When Ti2SnO6 (C2) (biaxially strained by +2% in the (001) plane) is calculated with DFT (r2SCAN) (remark: doubtful), the conduction-band effective mass is 1.94 m₀.
When Ta2MoHg (Fm-3m) (pressurized to 4 GPa) is calculated with DFT-PBE (remark: doubtful), the total density of states (TDOS) at EF is 0.236 states/eV per atom and the ⟨vF⟩ is 2.371 10⁵ m/s.
We ran LAK on MnFeAs (P-62m) (biaxially strained by +2% in the (0001) plane) and found that its D(E) averaged from about 0.2 eV below to about 0.2 eV above EF is 0.375 states/eV per atom, its spin polarization near the Fermi level is 29.04 % and its maximum site-projected spin moment is 3.438 μ_B. Measurements on unstrained MnFeAs (Cu2Sb type, P4/nmm) find an ordered moment of 3.6 μB (for Mn, M(II) site, mainly Mn).
We ran GW (G0W0 from PBE) on ordered In0.5Al0.5N (P3m1) and found that its calculated smallest valence-to-conduction band gap at the same k-point is 1.787 eV. In experiments on In0.5Al0.5N (alloy, wurtzite, P63mc), the optical gap is 2.56 eV (film, sputtered on sapphire, degenerate n-type 10^20-10^21 cm-3, Burstein-Moss shifted).
When ordered In2.5Al0.5N2P (Cm) (+3.6% [100] uniaxial strain, lateral dimensions fixed) is calculated with MACE-MPA-0+D3(BJ) (machine-learned potential), the E_strain is 10.48 meV/atom and the applied uniaxial stress (σ > 0 for tension) is 5.296 GPa.
We ran DFT (r2SCAN) on YLuSi2O7 (C2/m) (biaxially strained by -0.5% in the (100) plane) and found that its calculated smallest valence-to-conduction band gap at the same k-point is 5.394 eV.
We ran DFT (LDA) on GaAl2Sb3 (P3m1) and found that its volume is 28.2 Å^3/atom.
When HfWO5 (I4mm) is calculated with DFT-PBEsol, the volume is 19.2 Å^3/atom.
When Ga4Al2SbAs5 (P3m1) is calculated with GFN1-xTB (tight binding), the Voigt–Reuss–Hill shear modulus is 19.21 GPa, the VRH-averaged elastic modulus E is 52.00 GPa, the elastic stiffness coefficient c11 is 82.56 GPa, the elastic stiffness coefficient c12 is 59.35 GPa, the elastic stiffness coefficient c13 is 31.75 GPa and the elastic stiffness coefficient c33 is 122.2 GPa.
When yttrium trialuminide (Fm-3m) is calculated with SevenNet-0 (machine-learned potential) (remark: doubtful: the cell is unstable against strain in DFT), the elastic stiffness coefficient c11 is 74.53 GPa, the elastic stiffness coefficient c12 is 77.43 GPa and the elastic stiffness coefficient c44 is 9.73 GPa.
When 51R-silicon carbide (under uniaxial strain of -0.75% in the [0001] direction) is calculated with DFT (r2SCAN), the mean lateral strain ε_lat is 0.062 %.
When cesium manganese iodide (P63/mmc) is calculated with revTPSS, the maximum site-projected spin moment is 4.334 μ_B. Measurements on CsMnI3 (P63/mmc) find an ordered moment of 3.7 μB (powder, for Mn, neutron diffraction).